GGA-PBEsol gives ordered Sn0.25Ge0.75 (P-4m2, tetragonal) (+1% biaxial strain in the (110) plane) a lattice constant a of 4.173 Å, a lattice constant c of 5.972 Å, a density of 5.377 g/cm³, a mean distance to the nearest neighbour of 2.537 Å, a shortest distance from Sn to its first shell of neighbours of 2.626 Å and a longest distance from Sn to its first shell of neighbours of 2.626 Å.
GGA-PBEsol predicts that MoPt (Pmma, orthorhombic) has a lattice constant a of 4.455 Å, a lattice constant b of 2.718 Å, a lattice constant c of 4.913 Å, a density of 16.25 g/cm³ and a mean distance to the nearest neighbour of 2.718 Å. In the lab, it shows a = 4.475, b = 2.729, c = 4.914 Å (on the paper's own axes). In the lab, MoPt (phase not stated) shows a density of 15.7 g/cm³ (approximate).
GGA-PBEsol predicts that ordered In0.5Ga0.5AlO3 (R3, rhombohedral) (-1.2% biaxial strain in the (0001) plane) has a lattice constant a of 4.960 Å, a lattice constant c of 13.45 Å, a density of 5.814 g/cm³, a mean distance to the nearest neighbour of 1.898 Å, a shortest distance from Al to its first shell of neighbours of 1.862 Å and a longest distance from Al to its first shell of neighbours of 1.977 Å.
GGA-PBEsol predicts that Ta2MoHg (Fm-3m, cubic) has a lattice constant a of 6.540 Å, a density of 15.63 g/cm³, a mean distance to the nearest neighbour of 2.832 Å, a shortest distance from Ta to its first shell of neighbours of 2.832 Å and a longest distance from Ta to its first shell of neighbours of 2.832 Å.
PBE+D3(BJ) gives CuBiH4 (Cmmm) (at 3 GPa) a lattice constant a of 6.053 Å, a density of 7.417 g/cm³ and a longest distance from H to its first shell of neighbours of 2.122 Å.
GGA-PBE predicts that Ge3Si3N8 (R3) (+0.75% biaxial strain in the (0001) plane) has a lattice constant a of 9.511 Å, a lattice constant c of 5.777 Å, a density of 4.559 g/cm³, a mean distance to the nearest neighbour of 1.781 Å, a shortest distance from Ge to its first shell of neighbours of 1.832 Å and a longest distance from Ge to its first shell of neighbours of 1.880 Å.
GGA-PBE predicts that ordered GeHf0.5Zr0.5O3 (R3m, rhombohedral) (at 6 GPa) has a lattice constant a of 5.784 Å, a lattice constant c of 14.29 Å, a density of 6.150 g/cm³, a mean distance to the nearest neighbour of 2.000 Å and a mean distance from the Ge site to its 3 nearest neighbours of 1.998 Å.
GGA-PBE gives LaF3 (Pnma) (-1% uniaxial strain along [100]) a lattice constant a of 6.928 Å, a lattice constant b of 7.389 Å, a lattice constant c of 4.592 Å, a density of 5.535 g/cm³, a mean distance to the nearest neighbour of 2.469 Å and a shortest distance from La to its first shell of neighbours of 2.469 Å. Experimentally, unstrained LaF3 (P-3c1) has a density of 5.93 g/cm³.
PBE+D3(BJ) predicts that 1T-stannic sulfide (+0.5% biaxial strain in the (0001) plane) has a lattice constant a of 3.689 Å, a lattice constant c of 5.750 Å, a density of 4.481 g/cm³, a mean distance to the nearest neighbour of 2.589 Å, a shortest distance from Sn to its first shell of neighbours of 2.589 Å and a longest distance from Sn to its first shell of neighbours of 2.589 Å. In the lab, unstrained SnS2 (CdI2 type, P-3m1) shows a = 3.62, c = 5.85 Å. In the lab, unstrained SnS2 (P-3m1) shows a density of 4.5 g/cm³ (288 to 298 K).
GGA-PBE predicts that CuPt (P4/mmm, tetragonal) (at 1.5 GPa) has a lattice constant a of 2.765 Å, a lattice constant c of 3.618 Å, a density of 15.53 g/cm³, a mean distance to the nearest neighbour of 2.663 Å, a shortest distance from Pt to its first shell of neighbours of 2.663 Å and a longest distance from Pt to its first shell of neighbours of 2.765 Å. In experiments on CuPt (rhombohedral mineral, R-3m) at ambient pressure, the density is 15.63 g/cm³ (calculated from X-ray cell).
GGA-PBE gives hcp Co (P63/mmc) a lattice constant a of 2.493 Å, a lattice constant c of 4.023 Å, a density of 9.041 g/cm³, a mean distance to the nearest neighbour of 2.473 Å and a shortest distance from Co to another atom of 2.473 Å. In the lab, it shows a = 2.51 Å (hcp, 298 K) and a density of 8.9 g/cm³ (α, hcp, 293 K).
GGA-PBEsol gives CoNiGeSi (Pmm2, orthorhombic) (+1.2% biaxial strain in the (010) plane) a lattice constant a of 3.004 Å, a lattice constant b of 3.292 Å, a lattice constant c of 4.811 Å, a density of 7.620 g/cm³, a mean distance to the nearest neighbour of 2.368 Å and a shortest distance from Ni to its first shell of neighbours of 2.371 Å.
GGA-PBE predicts that CoCuIn3 (P3m1) (-1% biaxial strain in the (11-20) plane) has a lattice constant a of 4.462 Å, a lattice constant c of 5.339 Å, a density of 8.343 g/cm³, a mean distance to the nearest neighbour of 2.638 Å, a shortest distance from In to its first shell of neighbours of 2.629 Å and a longest distance from In to its first shell of neighbours of 3.360 Å.
rev-vdW-DF2 predicts that lead(II) metavanadate (PbV2O6) (C2/m, monoclinic) (+0.5% biaxial strain in the (001) plane) has a lattice constant a of 15.78 Å, a lattice constant b of 3.688 Å, a lattice constant c of 9.448 Å, a density of 5.211 g/cm³, a mean distance to the nearest neighbour of 1.806 Å and a shortest distance from V to its first shell of neighbours of 1.646 Å. Measurements on unstrained PbV2O6 (Pnma) find a density of 5.88 g/cm³.
GGA-PBEsol gives SrY2CoO5 (Immm, orthorhombic) (-1.2% biaxial strain in the (001) plane) a lattice constant a of 3.580 Å, a lattice constant b of 5.560 Å, a lattice constant c of 11.38 Å, a density of 5.928 g/cm³, a mean distance to the nearest neighbour of 2.161 Å and a shortest distance from O to its first shell of neighbours of 1.790 Å.
GGA-PBE predicts that WReO6 (P4/mmm, tetragonal) (at 10 GPa) has a lattice constant a of 3.764 Å, a lattice constant c of 7.532 Å, a density of 7.250 g/cm³, a mean distance to the nearest neighbour of 1.875 Å, a shortest distance from W to its first shell of neighbours of 1.882 Å and a longest distance from W to its first shell of neighbours of 1.902 Å.
PBE+U predicts that Tl2Mn2O7 (Fd-3m, cubic) has a lattice constant a of 10.08 Å. In experiments on it, a = 9.892 Å (single crystal, 296 K, single-crystal X-ray diffraction).
GGA-PBEsol gives CoFe (R-3m, rhombohedral) a lattice constant a of 2.435 Å, a lattice constant c of 24.08 Å, a density of 9.246 g/cm³ and a mean distance to the nearest neighbour of 2.428 Å. Measurements on CoFe (phase not stated) find a density of 8.3 g/cm³ (Permendur, nominal 50% Co).
GGA-PBE predicts that ordered LiTa0.5Nb0.5O3 (R-3, rhombohedral) has a lattice constant a of 5.203 Å, a lattice constant c of 13.83 Å, a density of 5.897 g/cm³ and a mean distance to the nearest neighbour of 1.996 Å.
GGA-PBEsol predicts that CoPd (P-6m2, hexagonal) (-0.75% uniaxial strain along [0001]) has a lattice constant a of 2.658 Å, a lattice constant c of 4.155 Å, a density of 10.80 g/cm³, a mean distance to the nearest neighbour of 2.583 Å, a shortest distance from Pd to its first shell of neighbours of 2.583 Å and a longest distance from Pd to its first shell of neighbours of 2.658 Å.
GGA-PBEsol predicts that La2CoCuSb4 (P-4m2, tetragonal) (-1.5% biaxial strain in the (001) plane) has a lattice constant a of 4.319 Å, a lattice constant c of 10.09 Å, a density of 7.831 g/cm³, a mean distance to the nearest neighbour of 2.856 Å, a shortest distance from La to its first shell of neighbours of 3.241 Å and a longest distance from La to its first shell of neighbours of 3.849 Å.
PBE+U gives V3Cu3AlO8 (C2/m, monoclinic) a lattice constant a of 11.00 Å, a lattice constant b of 7.320 Å, a lattice constant c of 6.025 Å and a β of the conventional cell of 121.5 °.
GGA-PBEsol predicts that TiSiC2 (P3m1, trigonal) (-0.5% uniaxial strain along [0001]) has a lattice constant a of 3.246 Å, a lattice constant c of 5.032 Å, a density of 3.617 g/cm³, a mean distance to the nearest neighbour of 1.912 Å, a shortest distance from C to its first shell of neighbours of 1.879 Å and a longest distance from C to its first shell of neighbours of 2.108 Å.
GGA-PBE gives AgCrTe2 (R3m) (+3% biaxial strain in the (0001) plane) a lattice constant a of 4.234 Å, a lattice constant c of 21.16 Å, a density of 6.295 g/cm³, a mean distance to the nearest neighbour of 2.766 Å, a shortest distance from Ag to its first shell of neighbours of 2.720 Å and a longest distance from Ag to its first shell of neighbours of 3.007 Å.
GGA-PBEsol predicts that ordered ZnS0.5Se0.5 (Cm, monoclinic) has a lattice constant a of 6.732 Å, a lattice constant b of 11.66 Å, a lattice constant c of 6.729 Å, a density of 4.835 g/cm³, a mean distance to the nearest neighbour of 2.350 Å and a β of the conventional cell of 109.4 °.
GGA-PBE predicts that CuMnSb (I-4m2, tetragonal) (+1% uniaxial strain along [110]) has a lattice constant a of 4.329 Å, a lattice constant c of 6.045 Å, a density of 7.044 g/cm³, a mean distance to the nearest neighbour of 2.640 Å, a shortest distance from Sb to its first shell of neighbours of 2.640 Å and a longest distance from Sb to its first shell of neighbours of 2.640 Å.
GGA-PBE gives platinum (Pt) a lattice constant a of 3.964 Å, a density of 20.80 g/cm³ and a mean distance to the nearest neighbour of 2.803 Å. In experiments on Pt (Fm-3m), a = 3.924 Å (fcc) and the density is 21.4 g/cm³ (cubic).
GGA-PBEsol predicts that Au10InBi (C2, monoclinic) (-1.5% biaxial strain in the (100) plane) has a lattice constant a of 10.27 Å, a lattice constant b of 4.957 Å, a lattice constant c of 8.968 Å, a density of 17.47 g/cm³, a mean distance to the nearest neighbour of 2.856 Å and a shortest distance from In to its first shell of neighbours of 2.852 Å.
r²SCAN predicts that Nb2Mo3 (C2/m, monoclinic) has a lattice constant a of 13.19 Å, a lattice constant b of 4.516 Å, a lattice constant c of 2.789 Å, a density of 9.562 g/cm³, a mean distance to the nearest neighbour of 2.750 Å and a β of the conventional cell of 98.18 °.
GGA-PBEsol gives smithsonite (zinc(II) carbonate) (-1.2% uniaxial strain along [0001]) a lattice constant a of 4.677 Å, a lattice constant c of 14.70 Å, a density of 4.484 g/cm³, a mean distance to the nearest neighbour of 1.455 Å, a shortest distance from C to its first shell of neighbours of 1.293 Å and a longest distance from C to its first shell of neighbours of 1.293 Å. In experiments on unstrained ZnCO3 (hexagonal, R-3c), the density is 4.4 g/cm³ (293 K). In experiments on unstrained ZnCO3 (smithsonite, R-3c), a = 4.653, c = 15.026 Å.
GGA-PBEsol predicts that D022 VPd3 (I4/mmm, tetragonal) (-1.2% biaxial strain in the (001) plane) has a lattice constant a of 3.768 Å, a lattice constant c of 7.815 Å, a density of 11.08 g/cm³, a mean distance to the nearest neighbour of 2.665 Å, a shortest distance from V to its first shell of neighbours of 2.665 Å and a longest distance from V to its first shell of neighbours of 2.714 Å. Measurements on unstrained VPd3 (D022, I4/mmm) find a = 3.847, c = 7.753 Å.
GGA-PBEsol predicts that MgCo6Ge6 (P6/mmm) has a lattice constant a of 4.993 Å, a lattice constant c of 7.626 Å, a density of 8.206 g/cm³, a mean distance to the nearest neighbour of 2.417 Å, a shortest distance from Ge to its first shell of neighbours of 2.389 Å and a longest distance from Ge to its first shell of neighbours of 2.584 Å. In the lab, it shows a = 5.071, c = 7.745 Å (diffraction).